Simulation summary

Experiment gives Ge2Sb2SeTe4 (alloy, R-3m) a band gap of 0.59 eV (film, FTIR reflectance and ellipsometry). According to HSEsol, Ge₂Sb₂SeTe₄ in Cm, #8 (remark: doubtful: the gap is so narrow that the bands may be crossed or inverted) has a calculated band gap of 0.07 eV.
At the LDA level, TiMo₃CN₃ in P3m1, #156 shows a formation energy of -1.00 eV/atom.
As measured, unstrained Mn2Sb (Cu2Sb type, P4/nmm) has an ordered moment of 2.1 μB (for Mn, Mn1 site, antiparallel to Mn2). According to PBEsol, tetragonal dimanganese antimonide (-1.5% axial strain in the [001] direction) has a density of states within about 0.4 eV of the Fermi level of 0.918 states/eV per atom and a largest spin moment on one atom of 3.263 μB.
At the PBEsol level, ZrSiC2 in P63mc shows a formation energy of 0.02 eV/atom.
At the PBEsol level, Mn₂PI in R3̄m, #166 (remark: not the ground state) shows a lattice constant a of 3.691 Å, a lattice constant c of 17.60 Å, a density of 6.424 g/cm³ and a mean distance to the nearest neighbour of 2.463 Å.
According to PET-OMat-S (machine-learned potential), Fe₅Ni in C2/m, #12 (uniaxial [010] strain of +2.4%, laterally clamped) has an energy relative to the unstrained cell of 3.943 meV/atom and a uniaxial stress, positive in tension of 4.458 GPa.
At the r2SCAN level, PdRu₃SiGe₃ in Pm, #6 shows a density of states within about 0.2 eV of the Fermi level of 0.426 states/eV per atom.
According to MS2, Sr₂AgTlO₄ in P4/mmm, #123 has a density of states within about 0.2 eV of the Fermi level of 0.043 states/eV per atom.